Simulation summary

Within GFN1-xTB (tight binding), TiMo3S8 [Imm2] (remark: doubtful: it relaxed to a cell whose proportions differ from the given one's by over 8%) is found to have a calculated band gap E_g of 0.00 eV.
TiSiC2 [P3m1] (+2% biaxial strain in the (0001) plane, other dimensions held) was studied in GW (G0W0@PBEsol), where its calculated band gap E_g equals 1.79 eV.
RbGaCuAs2 [P-4m2] was studied in PET-OMAD-S (machine-learned potential), where its ΔE_f equals -0.20 eV/atom.
Within DFT-PBE, Pt [Fm-3m] is found to have a mean atomic volume of 15.6 Å³ per atom. Measurements on it find a volume of 15.09 Å³/atom (diffraction).
Within DFT (r2SCAN), mohite (Cu2SnS3) (ε_biax = +2.4% in the (001) plane, all other strains zero) is found to have a calculated band gap E_g of 0.00 eV.
InBPAs [P3m1] was studied in DFT-PBE, where its mean atomic volume equals 19.3 Å³ per atom.
Nb4SeTe7 [Pm] was studied in PBE+D3(BJ), where its ΔE_f equals -0.46 eV/atom.
Within SevenNet-l3i5 (machine-learned potential), ZrNbCSi [R3m] is found to have a mean atomic volume of 15.1 Å³ per atom.
Re3Ir [I4/mmm] was studied in DFT (r2SCAN), where its lattice constant a equals 3.875 Å, its unit cell dimension c equals 7.752 Å, its ρ equals 21.42 g/cm³, its average nearest-neighbour interatomic distance equals 2.740 Å, its distance from iridium to the closest atom in its first coordination shell equals 2.740 Å and its longest Ir bond length in the first coordination shell equals 2.740 Å.
Within DFT-PBEsol, HfZr2N3 [C2/m] (shear strain of +6.75% between the [100] and [010] directions) is found to have an electronic density of states near the Fermi level (within about 0.4 eV) of 0.308 states/eV per atom, a strain-induced change in total energy of 27.19 meV/atom and a shear stress component of 11.06 GPa.
Within DFT-PBE, La3TiAl2O9 [P4/mmm] (+1% uniaxial strain along [110]) is found to have a magnetic moment per atom of 0.05 μB per atom.
Within DFT-PBEsol, BaSrTi2O6 [Amm2] (ε_biax = +3% in the (001) plane, all other strains zero) is found to have a calculated minimum direct band gap of 2.314 eV. As measured, BaSrTi2O6 (alloy, Pm-3m) has a smallest direct gap of 3.96 eV (film, optical transmittance).
GaSb [I-4m2] (-0.75% [110] uniaxial strain) was studied in DFT (LDA), where its electronic density of states near the Fermi level (within about 0.2 eV) equals 0.378 states/eV per atom, its mean carrier speed at the Fermi energy equals 12.27 10⁵ m/s, its strain-induced change in total energy equals 0.601 meV/atom and its uniaxial normal stress (compression negative) equals -0.927 GPa.
An isolated sheet of BiSbTe3 (-0.5% in-plane biaxial strain) was studied in PET-MAD-S 1.6 (machine-learned potential), where its strain-induced change in total energy equals 0.286 meV/atom and its average in-plane stress (tensile positive) equals -0.286 N/m.
Within DFT-PBEsol, tetragonal HfO2 (+2% [001] uniaxial strain) is found to have a calculated band gap E_g of 4.66 eV. Experimentally, unstrained HfO2 (monoclinic, P21/c) has a band gap of 5.7 eV.
Within r2SCAN+D3(BJ), BaPbF4 [P4/nmm] (remark: doubtful) is found to have a harmonic mean of the directional hole effective masses of 4.477 m0.
ZrPdTe2S2 [P2/m] (on the lattice of PtPdTe2S2) was studied in hybrid DFT (HSE06), where its calculated band gap E_g equals 0.00 eV.
Within HSE06@PBE, α-Zn3P2 [P42/nmc] (-2% [110] uniaxial strain) is found to have a calculated band gap E_g of 1.01 eV. Experiment gives unstrained Zn3P2 (tetragonal, P42/nmc) a band gap of 1.5 eV (direct).
MnFeCoNi [Pmm2] was studied in DFT-PBEsol, where its lattice constant a equals 2.475 Å, its b equals 3.456 Å, its unit cell dimension c equals 4.937 Å, its ρ equals 8.983 g/cm³, its average nearest-neighbour interatomic distance equals 2.442 Å and its distance from iron to the closest atom in its first coordination shell equals 2.429 Å.
Li2AuSn [F-43m] (at 5 GPa) was studied in DFT (r2SCAN), where its electronic density of states near the Fermi level (within about 0.2 eV) equals 0.229 states/eV per atom and its mean carrier speed at the Fermi energy equals 11.29 10⁵ m/s.
Within DFT-PBEsol, cubic Si3N4 is found to have a static dielectric constant ε_0 of 12.6. Experimentally, Si3N4 (phase not stated) has a static permittivity of 7.5 (300 K).
VN [P63mc] (+0.5% biaxial strain in the (0001) plane) was studied in optB88-vdW, where its electronic density of states at the Fermi level N(E_F) equals 0.514 states/eV per atom, its mean carrier speed at the Fermi energy equals 2.166 10⁵ m/s, its strain-induced change in total energy equals 0.402 meV/atom and its ⟨σ_∥⟩ (tension positive) equals 1.408 GPa.
rock salt ZrN [Fm-3m] (+1.5% [001] uniaxial strain) was studied in PET-OMAD-S (machine-learned potential), where its lowest zone-center optical phonon frequency (negative if imaginary) equals 460.8 cm-1.
Mn2Co4SnSb [R-3m] was studied in rVV10, where its magnetic moment per atom equals 1.38 μB per atom. Experimentally, Co2MnSn0.5Sb0.5 (alloy, Fm-3m) has a saturation moment per atom of 1.315 μB (5 K, SQUID).